Computed values

Measurements on WMgO4 (P2/c) find an optical gap of 4.17 eV (at an unstated temperature, by ultraviolet–visible spectroscopy, on a sample made by solid-state reaction). Within r2SCAN meta-GGA, WMgO₄ [P2₁/c, monoclinic] is found to have a calculated direct band gap of 5.675 eV.

Within HSEsol, Pb2ZnSn3S6 [C2/m] is found to have a calculated direct band gap of 0.641 eV and an orientationally averaged effective hole mass (harmonic average) of 0.348 m₀.

Within HSE06 hybrid DFT, In₂ScN₃ [Imm2, orthorhombic] is found to have a calculated direct band gap of 2.143 eV.

Within HSE06 hybrid DFT, SnCdS₂ [C2/m, monoclinic] (with the lattice vectors of PbSnS₂) is found to have a calculated direct band gap of 1.330 eV.

Within HSE06 hybrid DFT, InGaAl4P2As4 [Cm] is found to have a calculated direct band gap of 2.399 eV and an orientationally averaged effective hole mass (harmonic average) of 0.249 m₀.

Within r2SCAN meta-GGA, Sn₂HfSe₆ [C2/m, monoclinic] is found to have a calculated direct band gap of 0.719 eV.

Within HSE06 hybrid DFT, Al₂GaB₂N₅ [R3m, rhombohedral] ((0001) in-plane biaxial strain of -2.25%) is found to have a calculated direct band gap of 4.916 eV.

AlInSc₄N₆ [C2/m, monoclinic] was studied in DFT (PBEsol), where its calculated direct band gap equals 1.607 eV.

half-Heusler SnPdZr ((111) in-plane biaxial strain of +1%) was studied in r2SCAN meta-GGA, where its calculated direct band gap equals 1.209 eV.

NbCsOBrCl₃ [P1, triclinic] was studied in TPSS, where its calculated direct band gap equals 2.370 eV.

SnZrTiS₆ [Cm, monoclinic] ((001) in-plane biaxial strain of -1.6%) was studied in HSE06+D3(BJ), where its calculated direct band gap equals 1.219 eV, its E_strain equals 3.832 meV atom⁻¹ and its avg. in-plane stress (+ = tension) equals -1.952 GPa.

InSc₃N₄ [I4/mmm, tetragonal] was studied in HSE03, where its calculated direct band gap equals 1.590 eV.

MoMgN₂ [P6₃/mmc, hexagonal] was studied in GLLB-SC, where its calculated direct band gap equals 2.013 eV.

When In2Te3 (F-43m) is measured, the smallest direct gap is 1.14 eV (298 K). Within rev-vdW-DF2, In₂Te₃ [P2₁/m, monoclinic] is found to have a calculated direct band gap of 0.240 eV.

InAl2GaBAs5 [Cm] (+2% biaxial strain in the (001) plane) was studied in GLLB-SC, where its calculated direct band gap equals 1.070 eV.

GaFrO₂ [I4̄2d, tetragonal] (with the lattice vectors of FrInO₂) was studied in r2SCAN meta-GGA (remark: doubtful), where its calculated direct band gap equals 2.161 eV.

AlInSc₃N₅ [I4mm, tetragonal] was studied in r2SCAN meta-GGA, where its calculated direct band gap equals 0.765 eV.

AlBN₂ [Cm, monoclinic] was studied in HSE06 hybrid DFT, where its calculated direct band gap equals 4.037 eV.

Within HSE06 hybrid DFT, MgAu2SnTe4 [I-4] is found to have a calculated direct band gap of 0.243 eV.

Within DFT (PBEsol), AgCuAl2Te4 [I-4] is found to have a calculated direct band gap of 1.056 eV.

SnRu₂Zr [Fm3̄m, cubic] was studied in HSE06 hybrid DFT (remark: doubtful), where its calculated direct band gap equals 0.540 eV.

Within optB86b-vdW, SnLi₂GeSe₃S [Cm, monoclinic] ((100) in-plane biaxial strain of +1.6%) is found to have a calculated direct band gap of 1.603 eV.

Within HISS, CuLiNaPS₄ [I4̄, tetragonal] (+1.6% (001) biaxial strain, out-of-plane dimension fixed) is found to have a calculated direct band gap of 3.826 eV.

Within HSE06 hybrid DFT, Zn₂HgMg₂Te₅ [I4̄m2, tetragonal] (P = 1.5 GPa) is found to have a calculated direct band gap of 1.962 eV.